Computed values

BiAlO3 (R3m), +2.4% biaxial strain in the (0001) plane
functional: r²SCAN
energy relative to the unstrained cell: 14.20 meV/atom
mean in-plane stress, positive in tension: 8.502 GPa

YTaO4 (Pmn21)
functional: HSE06
calculated band gap: 6.0 eV
experiment: YTaO4 (phase not stated): optical gap 5.1 eV (undoped, absorption and luminescence spectra)

Ba3IrMn2O9 (R3m), -4.5% biaxial strain in the (0001) plane
functional: PBEsol
volume: 12 Å³ per atom

AuAgTe4 (P2/c, monoclinic), -4.5% biaxial strain in the (100) plane
functional: PET-MAD-S 1.6 (machine-learned potential)
energy relative to the unstrained cell: 25.03 meV/atom
mean in-plane stress, positive in tension: -3.197 GPa

LiPd3 (Pm-3m, cubic)
functional: PBEsol
density: 9.717 g/cm³
mean distance to the nearest neighbour: 2.701 Å
lattice constant a: 3.820 Å
mean distance from the Pd site to its 12 nearest neighbours: 2.701 Å

TaMoS4 (P-6m2, hexagonal)
functional: PBE
remark: doubtful: it includes the strain energy of another functional's geometry
formation energy: -1.0 eV per atom

Mg2Co3Cu3C2 (P-4m2, tetragonal)
functional: PBEsol
formation energy: 0.1 eV per atom

La2FeCoO6 (P-1, triclinic), +4.5% uniaxial strain along [100], other dimensions held
functional: PBEsol
net magnetic moment: 0.5 μB per atom

33R-SiC (R3m), -3% uniaxial strain along [1-100]
functional: LDA
remark: doubtful
energy relative to the unstrained cell: 14.08 meV/atom

NiPd (R-3m, rhombohedral)
functional: PBE
density of states within about 0.2 eV of the Fermi level: 1.622 states/eV per atom
mean Fermi velocity: 2.780 10⁵ m/s
spin polarisation near the Fermi level: -77.63 %
largest spin moment on one atom: 0.807 μB

SbGa2P3 (Imm2), at 8 GPa
functional: PBEsol
density: 5.787 g/cm³
mean distance to the nearest neighbour: 2.506 Å
mean distance from the Sb site to its 4 nearest neighbours: 2.577 Å

Co2Si (P6_3/mmc, hexagonal), at 16 GPa
functional: PET-OMAD-S (machine-learned potential)
volume: 10 Å³ per atom
experiment: Co2Si (Pnma) at ambient pressure: volume 10.89 Å³/atom (diffraction)

TmMn3Pt8Si4 (R3m)
functional: PBE
volume: 15 Å³ per atom

InN (P-6m2), started as WC type
functional: LDA
volume: 13 Å³ per atom
experiment: InN (P63mc): volume 15.39 Å³/atom (diffraction)

WReSe4 (P2_1/m, monoclinic)
functional: rev-vdW-DF2
volume: 21 Å³ per atom

AuCu2Sn (Ama2, orthorhombic)
functional: PBE
volume: 17 Å³ per atom